When Pb substituting for Y (6-fold site) in X2-Y2SiO5 (space group C2/c) (1 in 8) is calculated with DD-RSH-CAM, the calculated largest Eg near the Fermi energy is 3.697 eV, the calculated energy separation between the highest filled and lowest empty states is 2.415 eV, the net spin magnetisation per cell is 1 μB and the maximum spin magnetic moment on a single atom is 0.346 μB. In the lab, undoped Y2SiO5 (C2/c) shows an optical gap of 6.69 eV (8 K). When Na2CrF4 (space group P21/c) is calculated with N12, the calculated largest Eg near the Fermi energy is 1.003 eV and the calculated energy separation between the highest filled and lowest empty states is 1.003 eV.